Computed values

Experiment gives BaSnO3 (Pm-3m) a density of 7.238 g/cm³ and a = 4.117 Å (cubic). cubic barium stannate in Pm$\bar{3}$m, #221 (starting from the Amm2 structure) was studied in DFT (PBEsol), where its mass density equals 7.140 g cm⁻³, its mean nearest-neighbour (NN) spacing equals 2.239 Å, its lattice parameter along the a axis equals 4.135 Å and its minimum distance from Sn to any other atom equals 2.067 Å. SiTe2 in Ibam was studied in PBE+D3(BJ), where its atomic volume equals 31.9 Å^3/atom. Measurements on unstrained InGaP2 (alloy, F-43m) find a highest zone-centre phonon of 372 cm⁻¹ (infrared transmission). CuPt-ordered InGaP2 in R3m (+3% biaxial strain in the (0001) plane, other dimensions held) was studied in PBE+D3(BJ) (remark: without LO-TO splitting), where its highest Γ-point phonon frequency equals 333 cm⁻¹. Within PET-OMat-S (machine-learned potential), YBiSbO$_4$Br in I4/mmm, #139 (+1.5% (001) biaxial strain) is found to have a lowest optical phonon frequency at Γ (imaginary shown as negative) of 51.59 cm⁻¹. Within DFT (PBEsol), Y$_2$ScInN$_4$ in P4mm, #99 is found to have a formation energy of -1.38 eV atom⁻¹. Within DFT (PBE), Sc$_3$InN$_4$ in P2$_1$/m, #11 (+1.5% strain applied along the [100] axis) is found to have an average electron effective mass of 0.44 mₑ. As measured, unstrained NaMnF4 (P21/c) has a volume of 12.81 Å³/atom (diffraction). NaMnF$_4$ in P2$_1$/c, #14 (+1% (001) biaxial strain) was studied in PET-OMat-S (machine-learned potential), where its atomic volume equals 13.8 Å^3/atom. Within PET-MAD-S 1.6 (machine-learned potential), HgZn$_3$Te$_4$ in Amm2, #38 is found to have an atomic volume of 30.2 Å^3/atom.